Simulation summary

r2SCAN meta-GGA run on Ti5Fe4Ni [P4/mmm] finished: volumetric mass density = 6.765 g/cm^3, mean nearest-neighbour distance = 2.546 Å, unit-cell edge length a = 2.947 Å, cell parameter along the c axis = 14.74 Å, average nearest-neighbor distance at the 14-coordinate Ni site = 2.734 Å
PET-OMat-S (machine-learned potential) run on Al₄B₃Sb₇ [Imm2] finished: G_H = 37.15 GPa, E_Hill = 93.07 GPa, polycrystalline Poisson's ratio ν (Hill average) = 0.253, empirically predicted hardness H_V = 5.610 GPa, longitudinal wave speed c_L in a polycrystal = 4.859 km/s, polycrystalline transverse sound velocity = 2.796 km/s
DFT (PBEsol) run on GeSnO₃ [Pm3̄m] finished: volume per atom = 12.8 A^3/atom
r2SCAN meta-GGA run on PtB2SiO6 [R-3] finished: formation enthalpy = -1.95 eV atom⁻¹
HSE06 hybrid DFT run on ZrTiPt₂Si₂ [R3m] finished: formation enthalpy = -1.15 eV atom⁻¹
DFT (PBEsol) run on Zr5CrN6 [C2/m] (remark: not the ground state) finished: bulk modulus K = 263 GPa
r2SCAN meta-GGA run on CrIr3Ru2 [Amm2] finished: density of states within about 0.2 eV of the Fermi energy = 0.744 states/eV per atom
WC run on RbNa₂Bi [Pmmn] finished: formation enthalpy = -0.44 eV atom⁻¹
HSE06 hybrid DFT run on Pb₂Sn₂S₃Se [R3̄m] finished: calculated min. direct gap = 0.244 eV
SCAN run on K2Li2HfS4 [C2/m] finished: formation enthalpy = -1.67 eV atom⁻¹
DFT (PBEsol) run on Ba2CaAu [Pmmn], -2.4% biaxial strain in the (100) plane, other dimensions held finished: density of states within about 0.2 eV of the Fermi energy = 1.050 states/eV per atom, E(ε) − E(0) = 6.251 meV per atom, mean biaxial stress (tension positive) = -0.987 GPa
r2SCAN meta-GGA run on CsScH₂P₂O₈ [P2₁/c], +3% uniaxial deformation along [100] finished: unit-cell edge length a = 5.536 Å, unit-cell edge length b = 9.109 Å, cell parameter along the c axis = 14.59 Å, volumetric mass density = 3.348 g/cm^3, mean nearest-neighbour distance = 1.518 Å, d_min(P–first shell) = 1.516 Å [lab value: CsScH2P2O8 (P21/c): a = 5.364, b = 9.16, c = 14.705 Å (single crystal, 295 K, single-crystal X-ray diffraction, on the paper's own axes)]
r2SCAN meta-GGA run on MnPtCoAl [F4̄3m] finished: volumetric mass density = 10.54 g/cm^3, mean nearest-neighbour distance = 2.580 Å, unit-cell edge length a = 5.959 Å, average nearest-neighbor distance at the 8-coordinate Pt site = 2.580 Å
r2SCAN meta-GGA run on Cd4SnSe5 [I4/mmm], on the lattice of Cd4SnS5 finished: density of states within about 0.2 eV of the Fermi energy = 0.139 states/eV per atom
SCAN+rVV10 run on Y4AuZn [P4/mmm] finished: formation enthalpy = -0.51 eV atom⁻¹
DFT (PBEsol) run on Sr₂LuSbO₆ [C2/m] finished: Debye temperature (elastic) = 449.4 K